Computed values

PbVO3Cl (Pnma), neutral native Pb interstitial, cell size N_atoms = 48 by r2SCAN → total spin moment per cell 2 Bohr magnetons, highest spin magnetic moment among all atomic sites 0.726 Bohr magnetons
Fe5Co3B4 (Amm2) by N12 → density of states within about 0.4 eV of the Fermi energy 0.915 states/eV per atom, spin polarization near the Fermi level -25.18 %, highest spin magnetic moment among all atomic sites 1.769 Bohr magnetons
LaRhGa4Ge2 (P4/mmm) by r2SCAN → D_calc 7.279 g cm⁻³, average nearest-neighbor distance ⟨d_NN⟩ 2.611 Å, cell length a 4.384 Å, lattice constant c 7.903 Å, average nearest-neighbor distance around Ge (CN = 5) 2.581 Å
Na4Ag2I5Cl (C2/m) by PBEsol → S-wave velocity of the polycrystalline material 1.354 km/s, Θ_D (elastic) 146.1 K
(010)-oriented strontium orthosilicate surface (Fddd), 5.1 Å thick film by HSE06 → surface energy 0.62 J m-2
Chevrel-phase NaMo6Se8 by r2SCAN → cell length a 9.708 Å, lattice constant c 11.81 Å [experimental value: a = 9.572, c = 11.716 Å (300 K, diffraction)]
LaYRuCu, (110)-oriented film, ≈7-Å-thick layer by PBEsol → cell length a 4.899 Å, length of lattice vector b 6.928 Å, average nearest-neighbor distance ⟨d_NN⟩ 2.853 Å, distance between the outermost atomic planes 5.240 Å
(001)-oriented Nb2VC2 surface (C2/m), 11.0 Å thick film by r2SCAN+D3(BJ)-ATM+SOC → vacuum work function 3.21 eV
Cu7IrAl8O16 (C2/m), middle pair by r2SCAN+D3(BJ)-ATM → total spin moment per cell 4 Bohr magnetons, highest spin magnetic moment among all atomic sites 0.856 Bohr magnetons
Ru2PtGa3 (P4/mmm) by r2SCAN → cell length a 3.047 Å, lattice constant c 8.950 Å, D_calc 12.12 g cm⁻³, average nearest-neighbor distance ⟨d_NN⟩ 2.585 Å, minimum distance between any two atoms 2.548 Å
Nb6Mn3O11 (P-3m1), neutral Mn vacancy (6-fold site), 40-atom cell by PBEsol+DMFT (remark: not the ground state) → maximum long-time d-shell magnetic moment in the paramagnetic phase 4.817 Bohr magnetons, max. d-shell μ_inst 4.836 Bohr magnetons
Rb3BiF6 (R3), neutral interstitial O atom, cell size N_atoms = 30 by vdW-DF → computed max. energy gap near E_F 4.077 eV, computed HOMO-LUMO energy gap ΔE_HL 0.497 eV
MgHgS2 (Pmc21), neutral Mg vacancy, 32-atom cell, from the pure elements by MACE-MPA-0 (machine-learned potential) → formation energy E_f 4.70 eV
(010)-oriented NaSO2Br surface (P21/m), 5.5 Å thick film by LDA (remark: doubtful: it includes the strain energy of another functional's geometry) → surface energy 0.23 J m-2
Ag2PbMnCl6 (R-3) by r2SCAN+rVV10 → highest spin magnetic moment among all atomic sites 4.582 Bohr magnetons
CuIn5 (I4/mcm), (100) surface, 10.4 Å film by r2SCAN → surface energy 0.53 J m-2
Sr2Zn6In (P-3m1) by SevenNet-l3i5 (machine-learned potential) → B_0 40 GPa
m-lanthanum vanadate, S atom occupying an O lattice site (site 2 of 4), 1 out of 16 by HSE06 → computed max. energy gap near E_F 4.080 eV, computed HOMO-LUMO energy gap ΔE_HL 4.080 eV [experimental value: LaVO4 (P21/c): optical gap 3.4 eV (roughly, from a Tauc plot that assumes an indirect gap, at room temperature, by diffuse reflectance, on a polycrystal)]
InGaN2 (Cm), Ge atom occupying an In lattice site (site 2 of 4), 1 out of 8 by MACE-MPA-0 (machine-learned potential) → substitution energy -0.10 eV
(10-10)-oriented Ca3Pd2In3Ge surface (P-62m), 19.7 Å thick film by vdW-DF-cx → density of states within about 0.2 eV of the Fermi energy 0.362 states/eV per atom
GdSnO (P4/nmm) by HISS → highest spin magnetic moment among all atomic sites 6.934 Bohr magnetons
Hf4SiP (P4/mcc) by PET-OMAD-S (machine-learned potential) → lowest zone-center optical phonon frequency (negative if imaginary) 94.96 1/cm
CdZn2S3 (Cm), neutral Zn vacancy defect (site 4 of 4), cell size N_atoms = 36 by r2SCAN+D3(BJ) (remark: doubtful: the moment doesn't fit the electron count, so bands are partly filled on this k-mesh) → total spin moment per cell 0.775 Bohr magnetons, highest spin magnetic moment among all atomic sites 0.135 Bohr magnetons
ZrPd2Al5 (I4/mmm) by PBEsol → C33 225.8 GPa, C44 89.74 GPa, Poisson's ratio (Hill) 0.242, polycrystalline longitudinal sound velocity 6.357 km/s, S-wave velocity of the polycrystalline material 3.709 km/s, Θ_D (elastic) 490.0 K